When an O atom (bonded to 3 In; 4.00 Å from the defect) at interstitial H (charge -1; as a hydroxyl; nearest metals Zn at 2.5 Å, Zn at 2.5 Å, In at 2.6 Å, In at 2.9 Å and In at 3.0 Å) in a-In–Ga–Zn–O with cation ratio In:Ga:Zn = 4:2:3 is calculated with r2SCAN (remark: such values missed their lab check; a learned potential made the glass; it may ionize in a larger cell; metals trap two of the electrons, and in HSE06 such forms are almost never as stable as charge +1), the ¹⁷O C_Q is 5.29 MHz and the electric-field-gradient (EFG) asymmetry η is 0.04.

When a copper dopant on a tantalum site in B-Ta2O5 is calculated with HSE06 (remark: less sure for a partly filled d or f shell; the host's gap is unsure; this method missed its lab check), the ε(2+/1+) − E_v is 1.16 eV, the E_c − ε(2+/1+) is 3.60 eV, the ε(1+/0) − E_v is 1.42 eV, the E_c − ε(1+/0) is 3.34 eV, the ε(0/2−) − E_v is 1.71 eV and the E_c − ε(0/2−) is 3.05 eV.

When dissociation of adsorbed CH3CH2CH2 into CH3CH2CH* and H* on Si-terminated t-MoSi2(112) (tetragonal) is calculated with rev-vdW-DF2 (remark: this method missed its lab check; the barrier may be too low, as DFT didn't follow the whole path), the activation energy (E_a) relative to the adsorbed reactant state is 1.44 eV.

When Mn on Ti's site in TiSi2 in Fddd is calculated with optB86b-vdW on r2SCAN geometries, the local magnetic moment on Mn is 0.0 Bohr magnetons.

We ran HSE06 (partly with r2SCAN force constants) + T-matrix and Boltzmann transport on a lithium dopant on a silicon site in zinc blende SiC (charge state 0, 3 unpaired spins, defect concentration 1e20 cm⁻³) (remark: the same calculation in r2SCAN missed its lab check; leaves out scattering by the defect's spin or reorientation; the change in the bonds probably reaches beyond the atoms calculated; from a small supercell, whose images affect the defect strongly) and found that its average inverse phonon lifetime due to defects at 2 THz is 0.49 ns⁻¹, its average inverse phonon lifetime due to defects at 3 THz is 2.8 ns⁻¹, its average inverse phonon lifetime due to defects at 4 THz is 10 ns⁻¹, its average inverse phonon lifetime due to defects at 6 THz is 140 ns⁻¹, its average inverse phonon lifetime due to defects at 8 THz is 150 ns⁻¹ and its average inverse phonon lifetime due to defects at 12 THz is 93 ns⁻¹.

When a vanadium substitutional in diamond cubic Si (charge -1, spin 1, about Td symmetry, nucleus: Si with 4 Si at 2.34 to 2.36 Å, 3.88 Å from the atom with the most spin, mean of 12 alike) is calculated with r2SCAN on HSE06 geometries (remark: the isotropic part lacks core polarization), the isotropic hyperfine interaction with the ²⁹Si nucleus is -14.0 MHz and the b(²⁹Si) (A∥ = a + 2b) is -0.46 MHz.

When cyclo[CH2CH2CH2CHCH] adsorbed on Si-terminated CoSi2(111) is calculated with rev-vdW-DF2 (remark: this method missed its lab check), the energy of adsorption (negative = exothermic) is -0.77 eV and the formation energy referenced to gas-phase CH4 and H2 is 4.04 eV.

We ran r2SCAN+rVV10 on perovskite SrTiO3 with 1 La for Sr and 1 Ga for Ti in 8 formula units (one quasi-random cell, stress-free, space group P1, pseudocubic axes a ≤ b ≤ c) (remark: not checked against measurements; functionals disagree on how polar it is; its symmetry isn't settled; omits the quantum motion that keeps real SrTiO3 non-polar; includes local shifts around the defects) and found that its average Ti polar off-centering along a is 0.004 angstrom, its average Ti polar off-centering along b is 0.014 angstrom and its mean polar displacement Δ_Ti along c is 0.014 angstrom.

When an O atom (bonded to 2 In, 1 Ga and 1 Zn; 3.69 Å from the defect) at an O vacancy holding one H (charge +1; as H on metal; the missing O was bonded to 1 Ga and 3 Zn; nearest metals Ga at 1.8 Å, Zn at 2.1 Å, Zn at 2.3 Å, Zn at 2.8 Å and Zn at 2.9 Å) in InGaZnO4 (amorphous, quench rate = 270 K/ps) is calculated with r2SCAN (remark: such values missed their lab check; a learned potential made the glass), the ¹⁷O C_Q is 3.20 MHz and the electric-field-gradient (EFG) asymmetry η is 0.73.

When the nitrogen-hydrogen pair (N_i–H_i) in wurtzite AlN (most stable geometry for each charge state) is calculated with HSE06 (remark: not checked against measurements), the ε(1+/0) − E_v is 1.89 eV, the pressure dependence of the (+1/0) level above E_V, d(E_T − E_V)/dP is -7 meV/GPa and the pressure coefficient of the (+1/0) transition level relative to the conduction band, as depth below the CBM is 50 meV/GPa.

When a Zn atom (neighbours O at 1.93, 1.94, 1.95 and 2.03 Å; nearest metal Ga at 3.10 Å) in a-In–Ga–Zn–O with cation ratio In:Ga:Zn = 1:2:1 (melt-quench model no. 3, without defects) is calculated with r2SCAN ΔSCF (remark: not checked against measurements; a learned potential made the glass), the E_B(Zn 2p) − ⟨E_B(Zn 2p, defect-free film)⟩ is -0.42 eV.

We ran HSE06 on a fluorine dopant on an oxygen site in monoclinic HfO2 in P2_1/c (charge 0, spin 1/2, on the O site with 3 Hf at a mean 2.08 Å, about C1 symmetry, nucleus: Hf with 7 O at 2.06 to 2.28 Å, 3.27 Å from the atom with the most spin) (remark: hardly checked against measurements for such a metal; the orbital term is left out, and may be large; the isotropic part lacks core polarization) and found that its Hf-177 isotropic HFCC is -6.55 MHz and its ¹⁷⁷Hf dipolar HFC A_dip (A∥ = A_iso + 2A_dip) is 2.33 MHz.

When the reaction MoO2Cl2 → MoO2Cl* + Cl* at a full inhibitor layer of hexanethiol (bound by HexSH → C6H13* + S* + ½ H2; 2.6 per nm²) on clean Mo(110) (slab cell with a surface area of 1.54 nm²) is calculated with rev-vdW-DF2//r2SCAN+rVV10 (remark: not checked against measurements; the inhibitors move aside, over an unknown barrier), the ΔE_rxn (separated reactants → adsorbed products) is -2.30 eV.

When the reaction 1/2 I2(g) → I(surface) on initially clean NiSi(010) (Pnma setting, b the shortest axis) after adsorption of 0.9 I/nm² (A = 1.13 nm² per surface cell) is calculated with RPBE//r2SCAN+rVV10 (remark: not checked against measurements; the starting surface has a lower form), the integral reaction energy at this coverage, averaged from zero coverage is -1.26 eV.

When Cs2In3 in I4/mmm is calculated with r2SCAN, the lattice parameter a is 6.973 angstrom and the lattice parameter c is 16.762 angstrom. As measured, Cs2In3 (I4/mmm) has a = 6.91, c = 16.512 Å (diffraction).

We ran r2SCAN+rVV10 on w-Al0.67Sc0.33N:Ga with Ga at 16.7% of cation sites ((0001) growth plane, -2% biaxial strain, disorder represented by a single quasi-random Al24Sc16Ga8N48 supercell) (remark: this method missed its lab check) and found that its electromechanical coupling factor kt² is 8.6 %.

When an O atom (neighbours Zn at 1.93 Å (which has 4 O), In at 2.09 Å (4 O), In at 2.29 Å (5 O), Zn at 2.42 Å (5 O); 2.71 Å from the defect) at an O vacancy (charge +2; the missing O was bonded to 2 In and 1 Ga; nearest metals In at 2.2 Å, Ga at 2.7 Å, Zn at 2.7 Å, In at 2.7 Å and Zn at 3.0 Å) in a-In–Ga–Zn–O with cation ratio In:Ga:Zn = 2:1:1 (1 eV line broadening, absolute energy scale set by the measured peak of ZnO) is calculated with LAK with a full core hole on r2SCAN geometries (remark: not checked against measurements; a learned potential made the glass), the O K-edge XAS intensity at the top of peak 7 of 7 (as a cross section) is 0.47 Mb.

When 4H-SiC (space group P6₃mc) in which In replaces 2.78% of the C atoms (1.3×10²¹ cm⁻³) (charge-neutral periodic doping, hexagonal site bonded to 4 silicon atoms, cell fixed to the undoped r2SCAN lattice, dopant site symmetry 3m, no spin-orbit interaction) is calculated with LAK on r2SCAN geometries (remark: not checked against measurements; another form is close in energy, and other methods may prefer it), the theoretical mean energy of the third-lowest majority-spin impurity band in the gap (above the valence band edge) is 1.79 eV, the theoretical bottom of the third-lowest majority-spin impurity band in the gap (above the valence band edge) is 1.45 eV, the theoretical top of the third-lowest majority-spin impurity band in the gap (above the valence band edge) is 2.07 eV, the filling of the third-lowest majority-spin impurity band in the gap is 99 %, the share on In of the third-lowest majority-spin impurity band in the gap is 31 % and the share on In's neighbors of the third-lowest majority-spin impurity band in the gap is 25 %.

When the reaction CO2* → CO* + O* on Al/Ir-terminated IrAl(110) is calculated with harmonic transition-state theory on RPBE//rev-vdW-DF2 (remark: the reactant is unbound in this method, so this means little), the log10 k_fwd (s⁻¹) at 200 °C is 12.1, the log10 k_fwd (s⁻¹) at 300 °C is 12.4 and the log10 k_fwd (s⁻¹) at 400 °C is 12.6.

When polar orthorhombic (Pca21) ZrO2 with Ti on 6.25% of the cation sites ((001) film at -3% biaxial strain, one quasi-random Zr30Ti2O64 cell, uniform polarization reversal through the tetragonal structure) is calculated with HSE06 on r2SCAN+rVV10 geometries (remark: not checked against measurements), the transition-state energy for polarization switching, relative to the initial polar state is 49.2 meV per formula unit.

We ran rev-vdW-DF2 on the breakup of surface-bound CH2C into adsorbed CH2 and a C adatom on the Si-terminated (011) face of PtSi (unit cell edges b < a < c) and found that its C–C separation in the transition state of the bond undergoing scission is 2.51 angstrom, its abs(ν_imag) at the TS, rigid slab is 256 cm⁻¹, its net atomic Bader charges summed over the adsorbate in the transition state is -2.19 e and its ΔE_ZPE‡ for the forward reaction is -0.10 eV.

When the etch step (*N)2(*NH)Si(OH) + H2O(g) → (*N)2Si(OH)2···*NH2 (H2O adding across the Si-N back bond (to *NH)) on β-Si3N4(0001) with surface group densities of 6.0 nm⁻² for NH2 and 6.0 nm⁻² for NH (1.50 nm² slab model) is calculated with HSE06-D3(BJ)//r2SCAN+rVV10 with a CCSD(T) cluster correction (remark: r2SCAN+rVV10 missed its lab check on barriers), the activation energy from the adsorbed state is 2.21 eV, the ΔE_TS vs. isolated reactants is 1.70 eV and the E_a,rev is 0.61 eV.

We ran r2SCAN on w-GaN:Sc with Sc at 37.5% of cation sites (zero external stress, random alloy modelled by one Ga30Sc18N48 SQS, no domain walls) (remark: the same calculation in r2SCAN+rVV10 missed its lab check) and found that its piezoelectric strain constant d33 is 13.9 pm/V, its piezoelectric strain constant d31 is -5.4 pm/V, its piezoelectric strain constant d15 is -3.0 pm/V and its piezoelectric strain coefficient d33,f of a laterally clamped film, along c is 7.83 pm/V.

When interfacial H in the Ir(111)/Ta-TaN(0001) coincidence interface (Ta-terminated TaN, WC structure type) (Γ = 1/1.02 atoms/nm², 16:13 interface supercell, twisted by 13.9°, TaN lattice strained 2.7% and 2.7%) is calculated with PBEsol (remark: the same calculation in r2SCAN missed its lab check; an idealized interface, with no sites tried inside the TaN; the conductor would break within itself first), the solute-induced change in the work of separation per solute atom in the Rice-Wang model, solute on the TaN side after fracture (negative = embrittling) is -1.24 eV.